Simulation summary

DFT-r2SCAN predicts that NaBeN [I41/acd] has an energy of formation of -0.75 eV per atom.

DFT-r2SCAN gives monoclinic magnesium metavanadate (MgV2O6) [C2/m, no. 12] a net moment of 0.00 μB per atom.

DFT-r2SCAN gives a (110)-oriented cubic ScAl31N32 surface [P-43m, no. 215] a surface energy of 2.41 J/m².

HSE06 with spin-orbit coupling predicts that tetragonal Cu2MgTiTe4 [P-42m, no. 111] has a calculated band gap of 1.29 eV.

r²SCAN+rVV10 predicts that triclinic KNa(HNO3)4(NO3)2 [P1, no. 1] (non-spin-polarized) has a volume of 11.4 Å³ per atom.

r²SCAN+rVV10 (on a learned potential's structures, which DFT didn't relax again where its forces were small, with any size correction from that potential's own relaxations) predicts that cubic In7Cl9 [Pa-3, no. 205] (remark: here with no correction for the supercell's size) has a migration barrier for Cl by vacancies in all three directions of 0.64 eV.

DFT-r2SCAN predicts that Lu2HfO4S [R-3m] has a shear modulus of 86 GPa and a Young's modulus of 221 GPa.

a hybrid's calculation of manganese's light (HSE06 ΔSCF on r²SCAN+U's structure, scaled to measurement) gives monoclinic Mg2CdS3 [C2/m, no. 12] an energy of Mn²⁺'s emission of 1.84 eV.

DFT-r2SCAN predicts that β-Zn2V2O7 [C2/m] has a calculated band gap of 2.40 eV.

DFT-r2SCAN gives hexagonal HfV2 [P63/mmc, no. 194] an energy of formation of 0.02 eV per atom.

DFT-r2SCAN predicts that monoclinic Na3Cd2SbO6 [C2/c, no. 15] has a shear modulus of 49 GPa and a Young's modulus of 126 GPa.

r²SCAN+rVV10 predicts that tetragonal Li3Ag4Cd6In7S20 [I-4, no. 82] has a shear modulus of 15 GPa and a Young's modulus of 41 GPa.

r²SCAN+rVV10 predicts that a neutral S vacancy in Li7BiS2 [Pnma] has a change of the net moment by a vacancy of 0.00 μB.

DFT-HSE06 gives hexagonal Cu3Sc2AlO6 [P63/mcm, no. 193] a calculated least direct gap of 3.77 eV.

DFT-HSE06 predicts that rhombohedral Nd3AsTe3 [R3c, no. 161] (remark: 4f levels left out) has a calculated band gap of 1.17 eV.

DFT-r2SCAN gives hexagonal Sc3Zr2Sn3 [P63/mcm, no. 193] an energy of formation of -0.68 eV per atom.